Computed values

At the PET-OMat-S+D3(BJ) (machine-learned potential) level, NaAlSe2 (#15) (+1.6% equibiaxial strain in (001), other strain components zero) (remark: doubtful: it relaxed to a cell whose proportions differ from the given one's by over 8%; without LO-TO splitting) shows a highest optical phonon frequency at Γ of 405 1/cm.
At the GGA-PBEsol level, YHfZr (P3m1) (remark: without LO-TO splitting) shows a highest optical phonon frequency at Γ of 143 1/cm.
According to GGA-PBEsol, Nb3NiMo4 (P4/mmm) (remark: without LO-TO splitting) has a highest optical phonon frequency at Γ of 254 1/cm.
At the HSE level, Ir2RhAl3 (#65) (remark: without LO-TO splitting) shows a highest optical phonon frequency at Γ of 373 1/cm.
According to GGA-PBEsol, Ga4AlAs2Sb3 (#44) (remark: without LO-TO splitting) has a highest optical phonon frequency at Γ of 337 1/cm.
At the PET-OMat-S (machine-learned potential) level, InAl4P2Sb3 (#160) (remark: without LO-TO splitting) shows a highest optical phonon frequency at Γ of 410 1/cm.
According to GGA-PBEsol, Al6N5P (#157) (under biaxial strain of -1.2% in the (0001) plane) (remark: without LO-TO splitting) has a highest optical phonon frequency at Γ of 737 1/cm.
At the HSE level, Ti2Ni (#139) (remark: without LO-TO splitting) shows a highest optical phonon frequency at Γ of 344 1/cm.
According to SevenNet-0 (machine-learned potential), Ta2CrFe (#123) (remark: without LO-TO splitting) has a highest optical phonon frequency at Γ of 205 1/cm.
At the rVV10 level, NbSnSeTe3 (P3m1) (remark: without LO-TO splitting) shows a highest optical phonon frequency at Γ of 249 1/cm.
According to HSE, L12-ordered CoPd3 (remark: without LO-TO splitting) has a highest optical phonon frequency at Γ of 220 1/cm.
At the GGA-PBEsol level, V2WIn (#123) (remark: without LO-TO splitting) shows a highest optical phonon frequency at Γ of 279 1/cm.
According to GGA-PBEsol, Fr2CsK3I6 (#12) (remark: without LO-TO splitting) has a highest optical phonon frequency at Γ of 104 1/cm.
According to PET-OMAD-S (machine-learned potential), CdZn3S3Te (Cm) (remark: without LO-TO splitting) has a highest optical phonon frequency at Γ of 305 1/cm.
According to r2SCAN+D3(BJ), PtTiNb2S8 (#156) (under biaxial strain of -1.2% in the (0001) plane) (remark: without LO-TO splitting) has a highest optical phonon frequency at Γ of 411 1/cm.
According to GGA-PBEsol, SrV2O6 (#12) (remark: without LO-TO splitting) has a highest optical phonon frequency at Γ of 994 1/cm.
According to r²SCAN, VP2 (#12) (remark: without LO-TO splitting) has a highest optical phonon frequency at Γ of 447 1/cm.
At the SevenNet-0 (machine-learned potential) level, CaRhCoP2 (#119) (remark: without LO-TO splitting) shows a highest optical phonon frequency at Γ of 349 1/cm.
At the SevenNet-0 (machine-learned potential) level, Th2NSbO (#156) (remark: without LO-TO splitting) shows a highest optical phonon frequency at Γ of 445 1/cm.
At the PET-OMAD-S (machine-learned potential) level, rocksalt YN (#225) (remark: without LO-TO splitting) shows a highest optical phonon frequency at Γ of 236 1/cm.
At the r²SCAN level, Co4P4SeS3 (R3) (remark: without LO-TO splitting) shows a highest optical phonon frequency at Γ of 470 1/cm.
At the LDA level, PdSe2 (P21/c) (-2% biaxial strain in the (001) plane) (remark: without LO-TO splitting) shows a highest optical phonon frequency at Γ of 251 1/cm. When unstrained PdSe2 (orthorhombic puckered pentagonal layered, Pbca) is measured, the highest zone-centre phonon is 271.5 cm⁻¹ (300 K, Raman).
At the PET-OMat-S (machine-learned potential) level, MgCeSn (#139) (under biaxial strain of +2% in the (100) plane) (remark: without LO-TO splitting) shows a highest optical phonon frequency at Γ of 209 1/cm.
According to LDA, CaTlO6Br (#149) (remark: without LO-TO splitting) has a highest optical phonon frequency at Γ of 622 1/cm.